Within PBE+D3(BJ), VPt3Se8 (P-3m1) (-2% uniaxial strain along [1-100]) is found to have a volume of 19.9 Å³ per atom.

Within DFT-PBEsol, monoclinic barium cadmium oxide Ba₂CdO₃ (C2/c) is found to have a volume of 18.8 Å³ per atom.

TiNbRu2 (P4/mmm) was studied in MACE-MPA-0 (machine-learned potential), where its volume equals 15.3 Å³ per atom.

Within SevenNet-l3i5 (machine-learned potential), Ge3Si5 (Cm) (at 8 GPa) is found to have a volume of 19.9 Å³ per atom.

In the lab, unstrained Cu3AsS4 (Pmn21) shows a volume of 18.37 Å³/atom (diffraction). Within DFT-PBE, Cu3AsS4 (Pmn21) (-1.6% biaxial strain in the (001) plane) is found to have a volume of 18.3 Å³ per atom.

W2SeTe3 (P3m1) (+1.2% uniaxial strain along [11-20]) was studied in DFT (LDA), where its volume equals 22.9 Å³ per atom.

When unstrained HfSiO4 (I41/amd) is measured, the volume is 10.73 Å³/atom (diffraction). Within DFT-PBEsol, HfSiO4 (P2) (-2.25% uniaxial strain along [010]) is found to have a volume of 18.5 Å³ per atom.

Experimentally, Zr2SC (P63/mmc) has a volume of 15.12 Å³/atom (diffraction). Within MACE-MPA-0 (machine-learned potential), Zr2SC MAX phase (P63/mmc) is found to have a volume of 15.5 Å³ per atom.

Within GFN1-xTB (tight binding), rhombohedral indium aluminum nitride In₅AlN₆ (R3) (under biaxial strain of -2.4% in the (0001) plane) is found to have a volume of 16.0 Å³ per atom.

Experiment gives Bi (R-3m) a volume of 34.99 Å³/atom (4 K, diffraction). Within DFT-r2SCAN, Bi-II is found to have a volume of 33.9 Å³ per atom.

PtNi3GeSi3 (Pm) (+2% biaxial strain in the (010) plane) was studied in PET-OMat-S (machine-learned potential), where its volume equals 13.5 Å³ per atom.

Within DFT (LDA), Au2O2Se (I4/mmm) is found to have a volume of 14.2 Å³ per atom.

HfNbGe4 (F222) (-1.5% biaxial strain in the (001) plane) was studied in DFT-PBE, where its volume equals 16.8 Å³ per atom.

Within PET-MAD-S 1.6 (machine-learned potential), cubic potassium mercury chloride KHgCl₃ (Pm3̄m) (under an applied pressure of 1 GPa) is found to have a volume of 28.4 Å³ per atom.

cubic Si₄Ge₃C (P4̄3m) (under biaxial strain of -3% in the (001) plane) was studied in DFT-r2SCAN, where its volume equals 17.3 Å³ per atom.

WMoGeSi3 (P4mm) (+2.4% biaxial strain in the (001) plane) was studied in DFT (LDA), where its volume equals 14.1 Å³ per atom.

Within PET-OMAD-S (machine-learned potential), Ti7NbN8 (C2/m) is found to have a volume of 9.4 Å³ per atom.

Measurements on unstrained Ba2YGaTe5 (Cmc21) find a volume of 34.73 Å³/atom (153 K, diffraction). Within DFT (LDA), orthorhombic barium yttrium gallium telluride Ba₂YGaTe₅ (Cmc2₁) (-2.4% uniaxial deformation along [001]) is found to have a volume of 33.2 Å³ per atom.

monoclinic ordered Ga₁.₅Al₀.₅O₃ (Cm) was studied in DFT-PBEsol, where its volume equals 10.3 Å³ per atom.

rhombohedral ordered Cd₀.₆Hg₀.₄S₀.₆Se₀.₄ (R3m) (under biaxial strain of -1.5% in the (0001) plane) was studied in PET-MAD-S 1.6+D3(BJ) (machine-learned potential), where its volume equals 26.2 Å³ per atom.

Within PBE+D3(BJ), trigonal ordered HfS₀.₅Se₀.₅Te (P3m1) (ordering with P3m1 symmetry, 10% of pairs unlike) is found to have a volume of 25.7 Å³ per atom.

monoclinic ScAlSi₂O₇ (C2) (under biaxial strain of -0.75% in the (100) plane) was studied in DFT-PBE, where its volume equals 10.7 Å³ per atom.

Within DFT-r2SCAN, rhombohedral MoSi₇C₈ (R3m) (+1% uniaxial deformation along [0001]) is found to have a volume of 10.7 Å³ per atom.

Within PET-OMAD-S (machine-learned potential), cubic AgPd₂Sn intermetallic (F4̄3m) is found to have a volume of 16.4 Å³ per atom.

Within DFT-PBEsol, orthorhombic AgCuIn₂ intermetallic (Pmm2) (under an applied pressure of 8 GPa) is found to have a volume of 17.2 Å³ per atom.

Within DFT-PBEsol, tetragonal GeCuPF (P4/mmm) is found to have a volume of 14.5 Å³ per atom.

In the lab, unstrained WP2 (C2/m) shows a volume of 14.60 Å³/atom (diffraction). α-WP₂ (-1.2% uniaxial deformation along [001]) was studied in DFT-PBE, where its volume equals 14.8 Å³ per atom.

PbS2 (I4/mcm) (-1% biaxial strain in the (100) plane) was studied in SevenNet-l3i5 (machine-learned potential), where its volume equals 24.1 Å³ per atom.

Zn4SeTe3 (P-4m2) was studied in PBE+D3, where its volume equals 27.2 Å³ per atom.

trigonal Zr₁₀SiAsSb₆ (P3̄1m) (+1% uniaxial deformation along [0001]) was studied in DFT (LDA), where its volume equals 20.3 Å³ per atom.

Within DFT-PBEsol, hexagonal MgMn₆Sn₆ intermetallic (P6/mmm) (under biaxial strain of +1% in the (0001) plane) is found to have a volume of 17.1 Å³ per atom.

Within DFT-PBE, monoclinic TiTa₂W₃ intermetallic (P2/m) (under biaxial strain of -1.2% in the (100) plane) is found to have a volume of 16.6 Å³ per atom.